Calculated properties

Calculations on PdHf7O16 [P1] with DFT-r2SCAN yield a formation energy of -3.35 eV per atom.

Calculations on MgHfGe3O9 [R-3] with DFT-r2SCAN yield a formation energy of -2.42 eV per atom.

Calculations on Ru3Pt [R-3m] with DFT-r2SCAN yield a formation energy of 0.01 eV per atom.

Calculations on CsY3Ru8Ge4Si2As2 [P4/mmm] with DFT-r2SCAN yield a formation energy of -0.72 eV per atom.

Experimentally, CaSiF6 (tetragonal) has a formation enthalpy of -2824 kJ/mol (298.15 K). With PBE0, we obtain for CaSiF6 [R-3] a formation energy of -3.68 eV per atom.

With DFT-PBEsol, we obtain for Ta7Rh21Pt12 [P-6m2] a formation energy of -0.45 eV per atom.

With r²SCAN+rVV10, we obtain for AgHgCd2InTeS4 [P1] a formation energy of -0.51 eV per atom.

Experimentally, Tl2S (R-3) has a formation enthalpy of -97.1 kJ/mol (298 K). Calculations on Tl2S [P6_3/mmc] with DFT-r2SCAN yield a formation energy of -0.43 eV per atom.

Calculations on Ni2Cu2Al3Si [Pn-3m] with DFT-r2SCAN yield a formation energy of -0.34 eV per atom.

Measurements on CuInS2 (I-42d) find a formation enthalpy of -221.7 kJ/mol. Calculations on roquesite (CuInS2) with DFT-HSE06 yield a formation energy of -0.64 eV per atom.

With r²SCAN+rVV10, we obtain for BaTiN2 [Pbca] a formation energy of -1.55 eV per atom.

With DFT-r2SCAN, we obtain for Sc6Zr2Ta2C9 [P-1] a formation energy of -0.76 eV per atom.

Calculations on LiIrSi2O6 [C2/c] with DFT-r2SCAN yield a formation energy of -2.28 eV per atom.

Calculations on Hf5Pb2H4 [I4/mmm] with DFT-r2SCAN yield a formation energy of -0.30 eV per atom.

Calculations on NaLa10Ru6Rh4Si8O [Amm2] (spin polarisation off) with DFT-r2SCAN yield a formation energy of -0.95 eV per atom.

With DFT (LDA), we obtain for Ta3ZnSi5 [C2] a formation energy of -0.44 eV per atom.